We ran SOGGA on K3AgTe (space group P63/m) and found that its formation energy is -0.45 eV/atom. We ran GAM on hexagonal LaRh3Al2 (space group P6/mmm) and found that its formation energy is -0.71 eV/atom. We ran r2SCAN meta-GGA on rhombohedral BaSrAuGe (space group R3m) and found that its formation energy is -0.64 eV/atom. When hexagonal Sc3Si (space group P6_3/mmc) is calculated with r2SCAN meta-GGA, the formation energy is -0.42 eV/atom. When tetragonal VSe4 (space group P4/mcc) is calculated with r2SCAN meta-GGA, the formation energy is -0.41 eV/atom. We ran OFR2 on hexagonal RuIr (space group P-6m2) and found that its formation energy is -0.03 eV/atom. We ran DFT-LDA on hexagonal RuB (space group P6_3/mmc) (remark: doubtful: it includes the strain energy of another functional's geometry) and found that its formation energy is -0.26 eV/atom. We ran GAM on rhombohedral Ba3Sc4O9 (space group R-3) and found that its formation energy is -2.82 eV/atom. We ran r2SCAN meta-GGA on tetragonal Au2ZnGeTe4 (space group I-42m) and found that its formation energy is -0.14 eV/atom. When cubic Fe3Se4 (space group Fd-3m) is calculated with DFT-LDA (remark: not the ground state; doubtful: it includes the strain energy of another functional's geometry), the formation energy is -0.26 eV/atom. Experiment gives Fe3Se4 (C2/m) a formation enthalpy of -235 kJ/mol (give or take 0.044, at 298 K). We ran MS-B86bl on tetragonal IrPtSn4 (space group P4/mmm) and found that its formation energy is -0.45 eV/atom. When orthorhombic TaNbC (space group Fmmm) is calculated with DFT (PBEsol), the formation energy is -0.21 eV/atom. When B3P2N (space group Cmcm) is calculated with r2SCAN+rVV10, the formation energy is -0.35 eV/atom. We ran HSE06 hybrid DFT on orthorhombic ScTaIr2 (space group Cmmm) (remark: doubtful: it includes the strain energy of another functional's geometry) and found that its formation energy is -0.89 eV/atom. When tetragonal Ti2IrNiCu2Al2 (space group P-4m2) is calculated with r2SCAN+rVV10 (remark: doubtful: it includes the strain energy of another functional's geometry), the formation energy is -0.61 eV/atom. We ran HSE06 hybrid DFT on monoclinic Li2CdGeS3Se (space group Cm) and found that its formation energy is -0.94 eV/atom.